ordered Mg₀.₅Zn₀.₅Se (P3m1), uniaxial strain ∥ [112̄0]: +2.25% by DFT-PBEsol → calculated minimum direct energy gap 1.358 eV
CdGeHfMgO₆ (R3) by HSE06@PBE → calculated minimum direct energy gap 4.722 eV
B2 sodium iodide by DFT-r2SCAN → calculated minimum direct energy gap 3.363 eV [measured: NaI (Fm-3m): band gap 5.9 eV (at an uncertain temperature)]
Na₂O₆Si₂Zn (Fdd2), uniaxial strain ∥ [010]: +2.25% by PBE+D4 → calculated minimum direct energy gap 3.818 eV
Cd₅HgS₃Se₃ (Cm) by r2SCAN+rVV10 → calculated minimum direct energy gap 0.911 eV
ordered Ge₀.₅Si₂.₅N₄ (I4̄), (001)-plane biaxial strain: +3% by HSE06@PBE → calculated minimum direct energy gap 5.062 eV
GeSe, sheet, on the lattice of SnSe by HSE06@PBE → calculated minimum direct energy gap 1.980 eV
ordered Ge₀.₅Si₀.₅O₂ (Cmmm), (001)-plane biaxial strain: +2.4% by HSE06@PBE → calculated minimum direct energy gap 4.736 eV
ordered Ge₀.₄Si₀.₆ (R3m), (0001)-plane biaxial strain: +2.4% by DFT-PBEsol → calculated minimum direct energy gap 0.331 eV
FeSi-type ruthenium monosilicide (P2₁3) by DFT-HSE06 (remark: doubtful: the step to a band edge, which was taken from another method's bands, may not hold here) → calculated minimum direct energy gap 0.700 eV [measured: band gap 0.31 eV (activated resistivity)]
epsilon-gallium monoselenide by GW (G0W0 from PBE) → calculated minimum direct energy gap 1.649 eV [measured: smallest direct gap 2.02 eV (2H epsilon layered hexagonal, 300 K, optical absorption)]
CO₈Si₃ (C2) by DFT-PBE → calculated minimum direct energy gap 5.774 eV